[vdW-DF-cx] scheelite-type LiGdF4: shear modulus of a randomly oriented polycrystal = 29.4 GPa, isotropic modulus of elasticity E = 78.4 GPa, ν (polycrystalline) = 0.333, second-order elastic constant C11 = 110 GPa, second-order elastic constant C12 = 52.5 GPa, second-order elastic constant C13 = 59.3 GPa
[optB88-vdW] rock-salt PbS: shear modulus of a randomly oriented polycrystal = 31.0 GPa, isotropic modulus of elasticity E = 78.4 GPa, ν (polycrystalline) = 0.266, second-order elastic constant C11 = 136 GPa, second-order elastic constant C12 = 15.9 GPa, second-order elastic constant C13 = 15.9 GPa; vs observed: shear modulus = 33 GPa (cubic, 293 K, polycrystal average from single-crystal data), Young's modulus = 70.2 GPa (300 K, ultrasonic pulse-echo), Poisson's ratio = 0.27 (295 K, Voigt-Reuss-Hill average of measured elastic constants), C11 = 127 GPa (galena, single crystal, 298 K), C12 = 29.8 GPa (cubic)
[HSEsol] sanmartinite (ZnWO4): shear modulus of a randomly oriented polycrystal = 59.2 GPa, isotropic modulus of elasticity E = 159 GPa, ν (polycrystalline) = 0.343, second-order elastic constant C11 = 254 GPa, second-order elastic constant C12 = 118 GPa, second-order elastic constant C13 = 132 GPa
[vdW-DF-cx] bixbyite In2O3 (Ia-3): shear modulus of a randomly oriented polycrystal = 58.1 GPa, isotropic modulus of elasticity E = 155 GPa, ν (polycrystalline) = 0.335, second-order elastic constant C11 = 234 GPa, second-order elastic constant C12 = 118 GPa, second-order elastic constant C13 = 118 GPa; vs observed: In2O3 (phase not stated): Young's modulus = 160.03 GPa (film, 298 K, crystallised by plasma bombardment at -800 V bias, on glass, 30 nm indentation depth, nanoindentation)
[revTPSS] cubic Laves phase LaAl2 (#227): shear modulus of a randomly oriented polycrystal = 49.7 GPa, isotropic modulus of elasticity E = 121 GPa, ν (polycrystalline) = 0.220, second-order elastic constant C11 = 151 GPa, second-order elastic constant C12 = 33.1 GPa, second-order elastic constant C13 = 33.1 GPa; vs observed: C11 = 144 GPa
[DFT (PBE)] half-Heusler ErPdSb: shear modulus of a randomly oriented polycrystal = 44.7 GPa, isotropic modulus of elasticity E = 115 GPa, ν (polycrystalline) = 0.289, second-order elastic constant C11 = 143 GPa, second-order elastic constant C12 = 65.0 GPa, second-order elastic constant C13 = 65.0 GPa; vs observed: Young's modulus = 123 GPa (half-Heusler, polycrystal, PEM)
[hybrid DFT (HSE06)] chalcopyrite ZnGeP2: shear modulus of a randomly oriented polycrystal = 53.6 GPa, isotropic modulus of elasticity E = 132 GPa, ν (polycrystalline) = 0.235, second-order elastic constant C11 = 133 GPa, second-order elastic constant C12 = 56.2 GPa, second-order elastic constant C13 = 59.3 GPa
[PBE0] orthorhombic LaGaO3 (#62): shear modulus of a randomly oriented polycrystal = 89.8 GPa, isotropic modulus of elasticity E = 231 GPa, ν (polycrystalline) = 0.285, second-order elastic constant C11 = 271 GPa, second-order elastic constant C12 = 111 GPa, second-order elastic constant C13 = 115 GPa
[RPBE] zircon-type YCrO4: shear modulus of a randomly oriented polycrystal = 42.7 GPa, isotropic modulus of elasticity E = 114 GPa, ν (polycrystalline) = 0.329, second-order elastic constant C11 = 177 GPa, second-order elastic constant C12 = 47.1 GPa, second-order elastic constant C13 = 78.3 GPa
[SCAN] body-centered cubic Na: shear modulus of a randomly oriented polycrystal = 2.59 GPa, isotropic modulus of elasticity E = 6.94 GPa, ν (polycrystalline) = 0.342, second-order elastic constant C11 = 8.2 GPa, second-order elastic constant C12 = 6.8 GPa, second-order elastic constant C13 = 6.8 GPa; vs observed: shear modulus = 2.53 GPa (bcc, 298 K), Young's modulus = 6.8 GPa (bcc, 298 K), Poisson's ratio = 0.342 (bcc), C11 = 7.3 GPa (300 K), C12 = 6.1 GPa (single crystal, 300 K)
[vdW-DF3-opt2] cubic EuB6 (#221): shear modulus of a randomly oriented polycrystal = 108 GPa, isotropic modulus of elasticity E = 264 GPa, ν (polycrystalline) = 0.223, second-order elastic constant C11 = 448 GPa, second-order elastic constant C12 = 14.6 GPa, second-order elastic constant C13 = 14.6 GPa; vs observed: C11 = 415 GPa (single crystal, 200 K, ultrasonic), C12 = 42 GPa (single crystal, 200 K, ultrasonic)
[DFT (PBE)] orthorhombic PbAlO(BO3) (#62): shear modulus of a randomly oriented polycrystal = 43.4 GPa, isotropic modulus of elasticity E = 108 GPa, ν (polycrystalline) = 0.246, second-order elastic constant C11 = 68.1 GPa, second-order elastic constant C12 = 30.9 GPa, second-order elastic constant C13 = 70.3 GPa